Computed values

According to rev-vdW-DF2, SnGe3Se3Te (space group Pm) (+1.5% uniaxial strain along [010], other dimensions held) has a computed E_gap of 0.60 eV.

At the HSE03 level, MgV2O6 (space group C2/m) (at 2 GPa) shows a computed E_gap of 3.61 eV.

According to r2SCAN, VZr2N3 (space group I4/mmm) has a computed E_gap of 0.00 eV.

According to HSE06, monoclinic AlRbPBr (space group Cc, no. 9) ((100) biaxial strain, ε = +1.5%) has a computed E_gap of 2.85 eV.

According to PBE, orthorhombic intermetallic YPb2 (space group Cmce, no. 64) has a computed E_gap of 0.00 eV.

In experiments on Al0.5Ga1.5O3 (alloy, monoclinic beta, C2/m), the band gap is 5.15 eV (film, XPS energy loss onset). At the GW (G₀W₀@PBE) level, rhombohedral AlGa3O6 (aluminum gallium oxide) (space group R3, no. 146) shows a computed E_gap of 4.89 eV.

At the GFN1-xTB (tight binding) level, orthorhombic HfTi3O8 (hafnium titanium oxide) (space group C222, no. 21) ((010) biaxial strain, ε = +1.5%) shows a computed E_gap of 1.61 eV.

At the PBE+rVV10L level, hexagonal Ni3Pd3GeSi2 (space group P-6, no. 174) ((0001) biaxial strain, ε = +1.5%) shows a computed E_gap of 0.00 eV.

At the HSE06@PBE level, tetragonal BaPbSn2O6 (barium lead tin oxide) (space group P4/mmm, no. 123) (ε = -3% along [110], all other strain components zero) shows a computed E_gap of 2.71 eV.

Experimentally, AlPO4 (phase not stated) has an optical gap of 8.1 eV. According to GW (G₀W₀@LDA), AlPO4 (space group I-4) has a computed E_gap of 9.08 eV.

At the PBE+rVV10L level, CdZnTe2 (space group R3m) (-2% biaxial strain in the (0001) plane) shows a computed E_gap of 0.57 eV.

According to PBEsol, rhombohedral BaBi2HfO6 (barium bismuth hafnium oxide) (space group R32, no. 155) has a computed E_gap of 0.60 eV.

At the HSE06@PBE level, a nanosheet of BiSbS3 shows a computed E_gap of 1.42 eV.

According to PBEsol, Hg4CdSeTe4 (space group R3m) (on the lattice of Hg4ZnSeTe4) has a computed E_gap of 0.00 eV.

At the GLLB-SC level, Sn2HfS5Se (space group P3m1) shows a computed E_gap of 1.43 eV.

In experiments on CuGaSe2 (I-42d), the band gap is 1.67 eV (chalcopyrite). At the HSE06 level, chalcopyrite copper gallium diselenide shows a computed E_gap of 1.15 eV.

At the TPSS level, monoclinic PtNi3Si4 (platinum nickel silicide) (space group Pm, no. 6) ((001) biaxial strain, ε = -0.8%) shows a computed E_gap of 0.00 eV.

At the PBE level, tetragonal intermetallic LaMnZn2 (space group P4/mmm, no. 123) ((001) biaxial strain, ε = -2.25%) shows a computed E_gap of 0.00 eV.

At the LDA+SOC level, Al4P3As (space group P-4m2) (+2.25% biaxial strain in the (001) plane, other dimensions held) shows a computed E_gap of 1.36 eV.

At the LDA level, AgLiS (space group Cmcm) (+2% biaxial strain in the (010) plane, other dimensions held) shows a computed E_gap of 1.55 eV.

At the vdW-DF-cx level, monoclinic Nb4AsP3 (space group C2, no. 5) ((001) biaxial strain, ε = +2.4%) shows a computed E_gap of 0.00 eV.

In experiments on Ga2S3 (monoclinic, Cc) at ambient pressure, the band gap is 3.05 eV (single crystal, 300 K, thermoreflectance). At the SCAN level, Ga2S3 (space group P61) (at 2 GPa) shows a computed E_gap of 2.41 eV.

At the HSE06 level, tetragonal MgSn3Zn2O6 (magnesium tin zinc oxide) (space group P4mm, no. 99) (in the CdSn3Zn2O6 lattice) shows a computed E_gap of 0.83 eV.

At the HSEsol level, ScIn2GaO6 (space group R3) shows a computed E_gap of 3.88 eV.